* Pb₄ZnSn₃Se₄Te₄ in #12: MACE-MPA-0 (machine-learned potential) volume 31 Å³/atom
* In₂CrTeO₈ in #65, Br-for-O substitution (Br_O) (next to 1 Cr), 1 in 16: r2SCAN meta-GGA net spin moment of the cell 5 μB, largest spin moment on one atom 2.304 μB
* C15 ZrCo₂ in #227: HISS density of states within about 0.4 eV of the Fermi level 0.703 states/eV per atom
* AgAu₃Sn in #8: PET-OMat-S (machine-learned potential) volume 19 Å³/atom
* Mg₃Cd₅Se₈ in #6, neutral Se vacancy (V_Se) (site 2 of 6), 32-atom cell: HSE06 hybrid DFT calculated widest gap near the Fermi level 2.623 eV, calculated gap between filled and empty levels 2.623 eV
* NaHgSe in #12: GW (G0W0 from r2SCAN) calculated smallest direct gap 2.662 eV
* Ba₄SSe₃ in #47: PET-MAD-S 1.6 (machine-learned potential) bulk modulus 41 GPa
* Sr4Ca3, (110) film, about 10 Å thick ({110} on the underlying cubic axes): r2SCAN meta-GGA density of states within about 0.2 eV of the Fermi level 1.389 states/eV per atom
* CoPt₃Ni₂(1 0 0) surface in #12, 19.4 Å film: rev-vdW-DF2 work function 5.5 eV
* GaSe in P-6m2, Bi substituting for Ga (site 1 of 2), 1 in 16: vdW-DF calculated widest gap near the Fermi level 0.863 eV, calculated gap between filled and empty levels 0.863 eV [experiment: undoped GaSe (P-6m2): band gap 1.99 eV (band-edge photoluminescence peak)]
* ScMo₅(1 0 0) surface in #12, 14.3 Å film: DFT (PBEsol) density of states within about 0.2 eV of the Fermi level 0.949 states/eV per atom
* Sr₂IrCuO₆ in #87: HSE06 hybrid DFT (remark: not the ground state; doubtful) calculated band gap 0.9 eV
* Pd₅SnSi in #123, neutral Pd vacancy (V_Pd) (12-fold site), 28-atom cell: r2SCAN meta-GGA mean outward shift of the defect site's first shell of neighbours -0.028 Å, largest shift of a host atom 0.037 Å
* CrRh2Te4 in C2/m, (110) surface, 3.8 Å film: HSE06 hybrid DFT (remark: doubtful: it includes the strain energy of another functional's geometry) surface energy 0.6 J/m2
* RuAsSe(0 1 0) surface in #14, 9.1 Å film: HSE06 hybrid DFT electron affinity 4.5 eV
* Pt₃Bi₂Se₂ in #199, Br-for-Se substitution (Br_Se), 1 in 8: TM density of states within about 0.4 eV of the Fermi level 0.258 states/eV per atom